First-principles data

Formula  Symmetry  Functional  Remark  Result  experiment
Cl₁₅CoZr₆  Im3̄m  r²SCAN  -  optical dielectric constant 4.65; ionic part of the relative permittivity 5.16; optical refractive index 2.16; double refraction 0.000; sub-bandgap reflectance 0.134; electronic polarisability 70.9 Å³ per formula unit  -
Mn₂O₆Pd  C2/m  r2SCAN+U+rVV10 and HSE06  -  optical dielectric constant 7.03; ionic part of the relative permittivity 6.35; optical refractive index 2.65; double refraction 1.245; sub-bandgap reflectance 0.205; electronic polarisability 15.5 Å³ per formula unit  -
O₅STi  Pnma  r²SCAN  has imaginary modes  optical dielectric constant 3.70; optical refractive index 1.92; double refraction 0.164; sub-bandgap reflectance 0.100; electronic polarisability 10.9 Å³ per formula unit; max. polar LO freq. 1283 1/cm  -
Gd₃O₆Sc  R3̄  GGA-PBEsol  -  optical dielectric constant 4.55; ionic part of the relative permittivity 10.8; optical refractive index 2.13; double refraction 0.036; sub-bandgap reflectance 0.131; electronic polarisability 18.6 Å³ per formula unit  -
HgNd₂O₄  C2/m  HSE06  -  optical dielectric constant 4.09; optical refractive index 2.02; double refraction 0.140; sub-bandgap reflectance 0.115; electronic polarisability 14.2 Å³ per formula unit  -
NaFe3(SO4)2(OH)6  C2  HSE06  -  optical dielectric constant 3.11; optical refractive index 1.76; double refraction 0.107; sub-bandgap reflectance 0.076; electronic polarisability 25.3 Å³ per formula unit  NaFe3(SO4)2(OH)6 (natrojarosite, R-3m): refractive index 1.83 (single crystal, at 589 nm, in the basal plane)
Bi2O2S  P-3m1  r²SCAN  -  optical dielectric constant 9.50; ionic part of the relative permittivity 97.1; optical refractive index 3.08; double refraction 0.017; sub-bandgap reflectance 0.260; electronic polarisability 16.3 Å³ per formula unit  -
SrMgZn2F8  Cmmm  HSE06  -  optical dielectric constant 2.12; optical refractive index 1.46; double refraction 0.040; sub-bandgap reflectance 0.034; electronic polarisability 10.1 Å³ per formula unit  -
Y2SiO5  Pnma  r²SCAN  -  optical dielectric constant 3.53; ionic part of the relative permittivity 33.2; optical refractive index 1.88; double refraction 0.029; sub-bandgap reflectance 0.093; electronic polarisability 10.8 Å³ per formula unit  Y2SiO5 (C2/c): electronic permittivity 3.12 (middle principal value, infrared generalized ellipsometry), refractive index 1.785 (single crystal, at 633 nm, printed as n_xy)
Ba₃Bi₂O₁₆P₄  C2/c  HSE06  -  optical dielectric constant 3.14; optical refractive index 1.77; double refraction 0.096; sub-bandgap reflectance 0.077; electronic polarisability 36.7 Å³ per formula unit  -
Mg₆SiSn₂  Immm  HSE06  -  optical dielectric constant 14.9; optical refractive index 3.85; double refraction 0.022; sub-bandgap reflectance 0.346; electronic polarisability 42.7 Å³ per formula unit  -
MnO₄Ti  P2₁/c  HSE06  -  optical dielectric constant 7.17; optical refractive index 2.68; double refraction 0.208; sub-bandgap reflectance 0.208; electronic polarisability 9.51 Å³ per formula unit  -
rock-salt PbTe  -  r2SCAN and r2SCAN+rVV10  -  optical dielectric constant 23.5; ionic part of the relative permittivity 247; optical refractive index 4.84; double refraction 0.000; sub-bandgap reflectance 0.433; electronic polarisability 14.4 Å³ per formula unit  electronic permittivity 32.6 (rock-salt), refractive index 5.65 (rock-salt, near infrared)
CaF₆Sn₂  P1̄  HSE06  -  optical dielectric constant 2.99; optical refractive index 1.73; double refraction 0.076; sub-bandgap reflectance 0.071; electronic polarisability 13.7 Å³ per formula unit  -
Y2SiO4Se  Pbcm  HSE06  -  optical dielectric constant 4.58; optical refractive index 2.14; double refraction 0.022; sub-bandgap reflectance 0.132; electronic polarisability 14.6 Å³ per formula unit  -
simmonsite AlF₆LiNa₂  -  r²SCAN  -  optical dielectric constant 1.90; ionic part of the relative permittivity 4.99; optical refractive index 1.38; double refraction 0.001; sub-bandgap reflectance 0.025; electronic polarisability 5.70 Å³ per formula unit  -